Computed values

[PBE] rhombohedral GeTe: computed smallest direct gap = 0.766 eV
[B3LYP] HScO2 (Pmn21): computed smallest direct gap = 6.597 eV
[B3LYP] Cu2WS2Se2 (P2): computed smallest direct gap = 2.677 eV
[B3LYP] 2H-SnS2, +0.8% biaxial strain in the (0001) plane: computed smallest direct gap = 2.692 eV [measured: unstrained SnS2 (CdI2 type, P-3m1): smallest direct gap = 2.88 eV (single crystal, forbidden direct transitions, optical absorption)]
[PW91] NaLiTaNbO6 (R3): computed smallest direct gap = 3.091 eV
[HSE06@PBE] MgZnSi2O6 (Cm), on the lattice of MgZnGe2O6: computed smallest direct gap = 3.611 eV
[SCAN] InGa3O6 (Cm), +2.25% uniaxial strain along [010]: computed smallest direct gap = 2.063 eV [measured: In0.5Ga1.5O3 (alloy, monoclinic beta-Ga2O3 type (dominant), C2/m): band gap = 4.55 eV (film)]
[SCAN] B3AlP2As2 (Cm) (remark: doubtful: the gap is so narrow that the bands may be crossed or inverted): computed smallest direct gap = 0.687 eV